- CsInCl3 (Fm-3m), gap: G0W0: the Bethe-Salpeter equation (on r2SCAN's bands, from G0W0's gap) calculated optical gap (first bright exciton, based on the G₀W₀ band gap) 3.27 eV
- CaHfO3 (#63): r2SCAN magnetization M 0.00 μ_B/atom
- BaZnO2 (Cmcm): r2SCAN with independent particles and HSE06's gap, where absorption reaches 1 per μm (remark: by direct transitions alone, 1.08 eV above the indirect gap) photon energy at which the absorption coefficient reaches 1 μm⁻¹ 3.76 eV
- Ba2Al2GeSi (P-6m2): r2SCAN atomic volume 28.1 Å³ per atom
- KGeIF2 (#11): r2SCAN+rVV10 calculated band gap Eg 3.41 eV
- SmCu2Ge2 (#139): PBEsol, at 300 K with vibrations PBEsol volume at 300 K including vibrational effects 16.91 Å³ per atom
- Nb4CoZn (#124): isotropic Eliashberg theory in r2SCAN superconducting critical temperature Tc (isotropic Migdal–Eliashberg, r2SCAN) 5.3 K
- Li2Ir (#191): r2SCAN bulk resistivity at room temperature 2.9 micro-ohm cm
- Rb2LiTlF6 (Fm-3m): HSE06 calculated direct gap Eg^dir 5.50 eV
- Ag4TeSeS6 (#8), element: S: r2SCAN, with a core hole mean S 2p3/2 core-level binding energy from core-hole calculations 162.28 eV, site-to-site spread in S 2p3/2 binding energy (max − min) 2.82 eV
- Cs2RbCl3F12 (#12): HSE06, of the electrons alone, at long wavelengths n_max − n_min 0.222, refractive index (RI) 1.487
- BaAg2Sb2 (#129): r2SCAN square root of the Fermi-surface average of v_F² 7.27 10⁵ m/s, ωp,mid/ωp,min 2.5
- CaCu4Zn (#187): r2SCAN atomic volume 15.2 Å³ per atom
- SrPtBi (Pnma): anisotropic Eliashberg theory in r2SCAN anisotropic Migdal–Eliashberg critical temperature Tc calculated with r²SCAN 0.4 K
- K3Lu(AsO4)2 (#164): r2SCAN high-frequency dielectric constant 2.84, lowest zone-center optical phonon frequency 34 cm^-1, maximum zone-center phonon frequency with LO-TO splitting 968 cm^-1
- ZrNiGe (Pnma): r2SCAN atomic volume 15.5 Å³ per atom
- CaPd2B2C (#139): r2SCAN lowest principal value of ρe-ph at 300 K from the r2SCAN functional 24.36 micro-ohm cm, r2SCAN electrical resistivity anisotropy ratio (max/min) 1.11, r2SCAN electron-phonon resistivity at 77 K in the Ziman approximation 2.71 micro-ohm cm, temperature coefficient of the phonon-limited resistivity at 300 K in r2SCAN 0.429 % per K, Drude mean free time of electrons at 300 K from the r2SCAN functional 12.3 fs, plasma energy ħω_p (r2SCAN) 3.89 eV
- LiGa2SbO6 (R3): PBE crystallographic density Dx 5.77 g/cm³, E_hull (compound itself excluded from the hull) 49 meV per atom, atomization energy per atom 4.52 eV atom⁻¹
- Na2PdO3 (#12): evGW0 from r2SCAN lowest direct quasiparticle bandgap at the evGW₀ level 3.21 eV
- Ta2H7SiAs3O18 (#7): GW (G0W0 from r2SCAN) calculated band gap Eg 6.57 eV
- BaIn2Br4 (C2): r2SCAN+rVV10 magnetization M 0.00 μ_B/atom
- Er2OS2 (#14): r2SCAN (remark: 4f moments left out) magnetization M 0.00 μ_B/atom
- Li2CO3 (#36): r2SCAN atomic volume 9.4 Å³ per atom; vs measured: Li2CO3 (C2/c): volume 9.74 Å³/atom (diffraction)
- GeIBr (Pmmn): r2SCAN conduction-band density of states effective mass 2.59 m₀, minimum directional electron effective mass 0.07 m₀, largest principal value of the conduction-band effective mass tensor 10.86 m₀, energy of the next band above the CBM at the same k-point, relative to the CBM 0.00 eV, m*_DOS,h 1.36 m₀, hole effective mass in the lightest direction 0.20 m₀
- (NH4)2PdCl4 (#89): HSE06+D3 calculated band gap Eg 3.26 eV
- RbKTe2 (#194), temperature: 300: Boltzmann equation in r2SCAN+rVV10 average κ_lat (r2SCAN+vdW, 300 K) 0.57 W m⁻¹ K⁻¹
- CuTlIn (F-43m): PBEsol Allen–Dynes logarithmic average frequency 8.9 meV, London penetration depth λL in the clean limit 28 nm, ξ0 (clean limit) 7326 nm, electron–phonon coupling constant times mean square phonon energy 48 meV²
- SrGeTeS (#31): r2SCAN atomic volume 27.9 Å³ per atom
- Be3TaBO7 (#160): r2SCAN E_hull (compound itself excluded from the hull) 66 meV per atom
- CaNH (#160): optB86b-vdW heat of formation -0.88 eV atom⁻¹
- NaLiCo2S4 (P-3m1), temperature: 300, bands: hse06, carriers: holes, doping: 19: AMSET without the carriers' screening of phonons (r2SCAN's bands fitted to HSE06's, with spin-orbit coupling) relative contribution of polar optical phonons to hole scattering in the pure crystal at 300 K 80 %, inverse hole lifetime due to polar phonons in the impurity-free crystal at 300 K 20.2 per ps, AMSET thermopower at 300 K for 10¹⁹ cm⁻³ hole doping 350 uV/K
- HfTa2H4 (#88): r2SCAN+rVV10 magnetization M 0.00 μ_B/atom